{"compound": "Ga1 Ge1 Mn1", "space_group": "P4/nmm", "measured": "ordered moment = 1.66 μB (Cu2Sb type, for Mn, M(I) site)", "method": "r²SCAN", "largest spin moment within a sphere [μB]": 3.42}
{"compound": "Ca2 Co1 O7 Si2", "space_group": "P-42₁m", "measured": "ordered moment = 3.1 μB (melilite (averaged tetragonal structure), single crystal, for Co, 2 K, single-crystal neutron diffraction)", "method": "r²SCAN+U", "largest spin moment within a sphere [μB]": 2.50, "mean spin splitting in the top 1 eV of filled states [eV]": 0.000, "mean spin splitting in the bottom 1 eV of empty states [eV]": 0.00, "best other order less best altermagnet [meV per magnetic atom]": 0.0}
{"compound": "Co2 Pt1 Y5", "space_group": "I4/mcm", "method": "r²SCAN", "largest spin moment within a sphere [μB]": 1.19, "best other order less best altermagnet [meV per magnetic atom]": -30}
{"compound": "Cr1 Mg1 O6 Si2", "space_group": "C2/c", "method": "r²SCAN+U", "largest spin moment within a sphere [μB]": 3.13}
{"compound": "Fe2 Hf3 Mn1", "space_group": "P4/mmm", "method": "r²SCAN", "largest spin moment within a sphere [μB]": 2.90}
{"compound": "Cr1 Ge1 Mo1 O6", "space_group": "P4₂nm", "method": "r²SCAN+U", "largest spin moment within a sphere [μB]": 2.39, "mean spin splitting in the top 1 eV of filled states [eV]": 0.046, "mean spin splitting in the bottom 1 eV of empty states [eV]": 0.039, "best other order less best altermagnet [meV per magnetic atom]": 2.6}
{"compound": "Na3Cr3GeSe8", "space_group": "R-3m", "method": "r²SCAN", "largest spin moment within a sphere [μB]": 2.88}
{"compound": "Ca2 Mn1 O6 Ta1", "space_group": "P-1", "method": "r²SCAN+U", "largest spin moment within a sphere [μB]": 3.29}